Computed values

With DFT-PBE, we obtain for Ti2CaSrO6 (space group I-42m) (+1% [110] uniaxial strain) a theoretical E_gap of 2.11 eV.

Calculations on a nanosheet of MoW2Te2SSe3 (biaxially strained in plane by -1.5%) with Stillinger-Weber (force field) yield an E(ε) − E(0) of 6.056 meV per atom and an average in-plane stress σ2D (+ tensile, − compressive) of -2.062 N/m.

With hybrid DFT (HSE06), we obtain for a nanosheet of Si2AsP a theoretical E_gap of 2.53 eV.

Calculations on ZrHfCN (space group P4/mmm) with DFT-PBEsol yield a bulk modulus B of 264 GPa.

Calculations on AlAg (space group Pmmn) with DFT-PBE yield an electronic DOS g(EF) of 0.232 states/eV per atom.

With SevenNet-l3i5+D3(BJ) (machine-learned potential), we obtain for Ga2InAsSb2 (space group I-4m2) (+0.5% [100] uniaxial strain) a cell volume per atom of 28.6 Å3/atom.

Calculations on YB3O6 (space group Ibam) (+2.4% biaxial strain in the (100) plane) with DFT (r2SCAN) yield an electron effective mass of 1.08 m_0.

With DFT-PBEsol, we obtain for Ni5PtFe2 (space group P4/mmm) a cell volume per atom of 11.3 Å3/atom.

Calculations on Ru3Co (space group P-6m2) with DFT-PBEsol (remark: doubtful) yield a density of electronic states g(E) within roughly 0.2 eV on either side of the Fermi level of 1.199 states/eV per atom, a ⟨vF⟩ of 3.618 10⁵ m/s and a spin polarization ratio near the Fermi energy of -10.77 %.

With rev-vdW-DF2, we obtain for BiCoO2S (space group Pmm2) (at 4.5 GPa) an a of 3.433 Å, a cell parameter along the b axis of 4.196 Å, a unit-cell edge length c of 4.840 Å, a density of 7.905 g cm⁻³ and an average nearest-neighbor distance of 2.042 Å.

Calculations on cubic SrTiO3 (space group Pm-3m) (+1.5% biaxial strain in the (001) plane) with PET-MAD-S 1.6 (machine-learned potential) yield a cell volume per atom of 12.2 Å3/atom. As measured, unstrained SrTiO3 (Pm-3m) has a volume of 11.91 Å³/atom (diffraction).

With DFT (r2SCAN), we obtain for GaFe3Mo3Ge (space group Pm) (remark: doubtful: it includes the strain energy of another functional's geometry) a ΔEf of 0.04 eV atom⁻¹.

Calculations on ZrMo3N4 (space group Cmmm) with r2SCAN+SOC yield a ΔEf of -0.59 eV atom⁻¹.

Calculations on Fe3PtNi8 (space group Pmmm) with MACE-MPA-0 (machine-learned potential) yield a cell volume per atom of 11.6 Å3/atom.

With DFT-PBE, we obtain for NiMnO2 (space group P3m1) a theoretical E_gap of 0.00 eV.

Calculations on In2Sc3N5 (space group I4/mmm) (+2.25% [001] uniaxial strain) with DFT-PBE yield an electron effective mass of 0.30 m_0.

Calculations on TaBaO3 (space group Pm-3m) with DFT-PBEsol yield a density of 9.003 g cm⁻³, an average nearest-neighbor distance of 2.205 Å, an a of 4.073 Å and a mean Ta-site bond distance (CN = 6) of 2.036 Å.

With vdW-DF-cx, we obtain for Au4Ag5In3 (space group P3m1) a ΔEf of -0.11 eV atom⁻¹.

With PET-OMat-S (machine-learned potential), we obtain for bcc Fe (space group Im-3m) a Voigt–Reuss–Hill shear modulus of 81.78 GPa, a Young's modulus E in the Hill approximation of 200.8 GPa, an elastic tensor component C11 of 204.1 GPa, an elastic tensor component C12 of 82.03 GPa, an elastic tensor component C44 of 99.46 GPa and a polycrystalline Poisson's ratio ν (Hill average) of 0.227. When it is measured, the shear modulus is 84 GPa (α, bcc), the Young's modulus is 200 GPa (bcc, average), the C11 is 233.1 GPa (α, single crystal, 300 K, adiabatic), the C12 is 135 GPa (single crystal, 293 K), the C44 is 117 GPa (298 K, ambient conditions) and the Poisson's ratio is 0.29 (α, 298 K).

With DFT-PBEsol, we obtain for C54 TiSi2 ((001) in-plane biaxial strain of +2%) a density of electronic states g(E) within roughly 0.2 eV on either side of the Fermi level of 0.363 states/eV per atom, an E(ε) − E(0) of 10.71 meV per atom and an average in-plane normal stress (+ tensile, − compressive) of 6.096 GPa.

Calculations on Si (space group P63/mmc) with DFT (r2SCAN) (remark: doubtful) yield a ⟨vF⟩ of 15.14 10⁵ m/s.

Calculations on AlGaLu2O6 (space group C2/m) with DFT-PBEsol yield a theoretical direct band gap of 3.781 eV.

Calculations on MoSnS4 (space group P21/m) ((001) in-plane biaxial strain of -1.5%) with PBE+D3(BJ) yield a d_max from Mo to its first coordination shell of 2.885 Å and a strain along the (001) plane normal of 1.177 %.

Calculations on Hf2CeKO6 (space group Amm2) (P = 15 GPa) with DFT-PBEsol yield a density of electronic states g(E) within roughly 0.2 eV on either side of the Fermi level of 0.693 states/eV per atom, a spin polarization ratio near the Fermi energy of 100 % and a max. atomic spin moment ms of 0.958 Bohr magnetons.

Calculations on SnCu3Ni3Li (space group Amm2) ((100) in-plane biaxial strain of -0.8%) with SevenNet-0 (machine-learned potential) yield an E(ε) − E(0) of 1.044 meV per atom and an average in-plane normal stress (+ tensile, − compressive) of -1.723 GPa.

With PBE+D3(BJ), we obtain for YF3 (space group Immm) a cell volume per atom of 14.9 Å3/atom. As measured, YF3 (Pnma) has a volume of 11.95 Å³/atom (diffraction).

Calculations on In2Ga2PAs2Sb (space group Pmm2) (-1.6% uniaxial strain along [001]) with DFT-PBEsol yield a cell volume per atom of 26.0 Å3/atom.

With rev-vdW-DF2, we obtain for Sn3Ta3C4Ge2 (space group P3m1) a density of 8.310 g cm⁻³, an average nearest-neighbor distance of 2.211 Å, an a of 3.392 Å, a unit-cell edge length c of 21.91 Å and a first-shell ⟨d⟩ at the Ta site of 2.067 Å.

With BLYP+D3, we obtain for Al5In3N8 (space group Cm) (remark: doubtful: it includes the strain energy of another functional's geometry) a ΔEf of -1.14 eV atom⁻¹.

With SevenNet-0 (machine-learned potential), we obtain for Al2RuBiO6 (space group R3) a bulk modulus B of 143 GPa.

Calculations on GeSi3O8 (space group C2/m) with GW (G0W0@PBEsol) yield a theoretical E_gap of 6.83 eV.

With DFT-PBE, we obtain for Cd3Co2Mg2 (space group P63/mmc) a max. atomic spin moment ms of 1.540 Bohr magnetons.